First-principles data

CsIrO₂ in P3̄m1 by RS-DDH → calculated minimum direct energy gap 3.051 eV
Au₂CaSrZn in Imm2, [001] axis strained uniaxially by +1% by r2SCAN+SOC → DOS near EF (about ±0.2 eV) 0.427 states/eV per atom, strain-induced change in total energy 0.471 meV atom⁻¹, σ (uniaxial, tension positive) 0.639 GPa
Al2BP3 in Imm2 by HSE06 → calculated minimum direct energy gap 1.902 eV
ordered Ga₀.₅Al₀.₅O in R3̄m by AM05 → volume 10.4 Å3/atom
GeMgO₃ ilmenite, [0001] axis strained uniaxially by -2% by r²SCAN → volume 9.6 Å3/atom [experimental value: unstrained GeMgO3 (R-3): volume 9.67 Å³/atom (diffraction)]
MoNbTa in Imma by HSE06 → calculated band gap 0.00 eV
F₆InZn in R3̄, +1.8% shear, axes [0001] and [11̄00] by HSE06 (remark: without LO-TO splitting) → highest phonon wavenumber at q = 0 (without LO–TO splitting) 563 cm⁻¹
Cu4LiI5 in R-3m by HSE06 → calculated band gap 1.47 eV
Hg₄PbSe₄Te in I4̄m2 by r²SCAN → volume 32.6 Å3/atom
CrF₆GeIn in P3, [112̄0] axis strained uniaxially by +0.75% by HSE06 → calculated band gap 3.46 eV
AuCoCu in P3m1, +3% biaxial strain parallel to (112̄0) by HISS → DOS near EF (about ±0.2 eV) 0.245 states/eV per atom, near-EF spin polarization -8.48 %, maximum spin magnetic moment on a single atom 1.995 μB, strain-induced change in total energy 12.80 meV atom⁻¹, average in-plane stress (tensile positive) 5.240 GPa
CdS₇Zn₆ in R3m, +3.6% shear, axes [112̄0] and [0001] by r²SCAN (remark: without LO-TO splitting) → highest phonon wavenumber at q = 0 (without LO–TO splitting) 347 cm⁻¹